First-principles data

FePd4Au [Pmmm] by r2SCAN meta-GGA → volume 15 Å³/atom
monoclinic Fe2MnI8 [C2/m] by r2SCAN+U+rVV10 → volume 38 Å³/atom
monoclinic Pd3NiHf3As4 [Pm] by r2SCAN meta-GGA → volume 17 Å³/atom
Ca3YMg4 [P4/mmm] by r2SCAN meta-GGA → volume 30 Å³/atom
K2InP2S7 [C2/m] by r2SCAN+rVV10 → volume 25 Å³/atom; vs experimental value: volume = 25.31 Å³/atom (100 K, diffraction)
monoclinic Sn2BaK2S4 [C2/m] by r2SCAN+rVV10 → volume 29 Å³/atom
triclinic C16H24Br4N2Zn [P1] by r2SCAN+rVV10 → volume 11 Å³/atom; vs experimental value: volume = 11.66 Å³/atom (293 K, diffraction)
triclinic Bi9In6K11 [P-1] by r2SCAN+rVV10 → volume 36 Å³/atom; vs experimental value: volume = 36.54 Å³/atom (diffraction)
monoclinic NH9P2O8 [P21/c] by r2SCAN+rVV10 → volume 9 Å³/atom; vs experimental value: volume = 8.93 Å³/atom (diffraction)
Ni2PdPt [Pmmm] by r2SCAN meta-GGA → volume 13 Å³/atom
monoclinic PtTa2Se6 [C2/m] by r2SCAN+rVV10 → volume 22 Å³/atom
monoclinic Np2CeCa3P6 [C2/m] by r2SCAN meta-GGA → volume 24 Å³/atom
monoclinic TaAlCd2O6 [P21/c] by r2SCAN meta-GGA → volume 11 Å³/atom
trigonal Ga2InPd2Sr [P-3m1] by r2SCAN meta-GGA → volume 21 Å³/atom
Sr2Pt2O7 [Fd-3m] by r2SCAN meta-GGA → volume 13 Å³/atom
tetragonal Ca2Ra2Sb2O [I4/mmm] by r2SCAN+rVV10 → volume 32 Å³/atom
monoclinic AuBaLiS2 [P2/c] by r2SCAN+rVV10 → volume 24 Å³/atom
trigonal dysprosium oxysulfide [P-3m1] by r2SCAN meta-GGA → volume 16 Å³/atom
orthorhombic Ga5RuSc6 [Cmmm] by r2SCAN meta-GGA → volume 18 Å³/atom
hexagonal Zn6Sr2Si3 [P-62m] by r2SCAN meta-GGA → volume 19 Å³/atom
Y5Pt2Au2 [Cmce] by r2SCAN meta-GGA → volume 24 Å³/atom
ZrCo4Ge2 [P42/mnm] by r2SCAN meta-GGA → volume 13 Å³/atom
rhombohedral HfSc2MgS6 [R3] by r2SCAN meta-GGA → volume 21 Å³/atom
monoclinic Sr3Tl2Br8 [C2/m] by r2SCAN+rVV10 → volume 40 Å³/atom
cubic WTi7N8 [Fm-3m] by r2SCAN meta-GGA → volume 10 Å³/atom
tetragonal Ir2La5Ge [I4/mcm] by r2SCAN meta-GGA → volume 28 Å³/atom
orthorhombic PtZr3O [Cmcm] by r2SCAN meta-GGA → volume 17 Å³/atom
hexagonal Ga2CuY2Ge [P-6m2] by r2SCAN meta-GGA → volume 20 Å³/atom
rhombohedral Mg9Y2La [R-3m] by r2SCAN meta-GGA → volume 26 Å³/atom
trigonal CuAs2Se [P3m1] by r2SCAN+rVV10 → volume 21 Å³/atom
orthorhombic InTiHf3 [Cmcm] by r2SCAN meta-GGA → volume 21 Å³/atom
tetragonal Bi5YLa4 [I4/m] by r2SCAN+rVV10 → volume 35 Å³/atom